Formula & Symmetry & Case & experimental value & Theory & Remark & Result \\
\hline
Tl$_{2}$IrBr$_{5}$ & P4/mmm & - & - & revTPSS & doubtful & DOS near E$_{F}$ (about ±0.2 eV) 0.644 states/eV per atom \\
Sr$_{4}$AgCu$_{3}$ & Pmm2 & - & - & vdW-DF-cx & - & calculated energy gap 0.00 eV \\
SnGeSi$_{6}$ & C2 & C2 ordered phase & - & PET-OMat-S (machine-learned potential) & - & ΔE relative to the I-4 configuration -0.847 meV atom⁻¹ \\
Na$_{2}$MnF$_{6}$ & P-31m & without spin polarization & - & r2SCAN+rVV10 & - & energy difference ΔE with respect to the ferromagnetically initialised state 3021 meV per Mn atom \\
Cu$_{2}$SnSb & P-6m2 & at the lattice parameters of Ni$_{2}$SnSb & - & OFR2 & - & DOS near E$_{F}$ (about ±0.2 eV) 0.349 states/eV per atom \\
Al$_{2}$GeS & I-42d & - & - & PBEsol & - & lowest optical phonon frequency at Γ (imaginary shown as negative) 86.25 1/cm; strong-absorption edge at α = 10 × 10⁴ cm⁻¹ 1.976 eV; reflectivity R(λ = 589 nm) 40.66 %; n at 589 nm 4.420; extinction coefficient k at 589 nm 0.648; n at 193 nm 1.479 \\
γ′-TaCo$_{3}$ & - & +1.5% [111] uniaxial strain & - & r²SCAN & - & DOS near E$_{F}$ (about ±0.2 eV) 0.728 states/eV per atom; mean Fermi velocity ⟨v$_{F}$⟩ 2.893 10⁵ m/s; elastic strain energy 3.615 meV atom⁻¹; uniaxial normal stress (compression negative) 6.675 GPa \\
Mg4HgS5 & R-3m & - & - & r²SCAN & - & D$_{calc}$ 4.151 g/cm^3; average nearest-neighbor distance 2.621 angstrom; lattice parameter a 3.723 angstrom; length of lattice vector c 45.80 angstrom; average distance from the Mg site to its 6 nearest neighbors 2.611 angstrom \\
CuTiNS & R-3m & at the lattice parameters of CuHfNS & - & PBEsol & - & DOS near E$_{F}$ (about ±0.2 eV) 0.293 states/eV per atom \\
Ge$_{5}$Si$_{4}$C$_{3}$ & Pm & - & - & PBEsol & - & E$_{form}$ 0.40 eV atom⁻¹ \\
Ti$_{2}$PdSb$_{3}$ & P-4m2 & - & - & r²SCAN & - & elastic stiffness constant C$_{33}$ 162.8 GPa; elastic stiffness constant C$_{44}$ 24.24 GPa; ν$_{VRH}$ 0.350; polycrystalline P-wave velocity 4.497 km s⁻¹; polycrystalline transverse sound velocity 2.161 km s⁻¹; Debye temperature derived from elastic moduli 265.0 K \\
Mn$_{3}$WO$_{6}$ & R-3 & - & volume = 11.96 Å³/atom (diffraction) & MACE-MPA-0 (machine-learned potential) & not the ground state & V/N 12.9 Å3/atom \\
Ta$_{3}$Cr$_{4}$ & I4/mmm & at the lattice parameters of Ta$_{3}$Nb$_{4}$ & - & r²SCAN & doubtful & bulk modulus K 16 GPa \\
ScAs & P63/mmc & on the lattice of ScSb & - & WC & - & DOS near E$_{F}$ (about ±0.2 eV) 0.192 states/eV per atom; mean Fermi velocity ⟨v$_{F}$⟩ 3.868 10⁵ m/s \\
KCdInCl$_{6}$ & P312 & at the lattice parameters of RbCdInCl$_{6}$ & - & PBEsol & - & average nearest-neighbor distance 2.625 angstrom; average distance from the K site to its 6 nearest neighbors 3.249 angstrom \\
Hf$_{2}$PdP & Cmcm & - & - & r²SCAN & - & DOS near E$_{F}$ (about ±0.2 eV) 0.577 states/eV per atom \\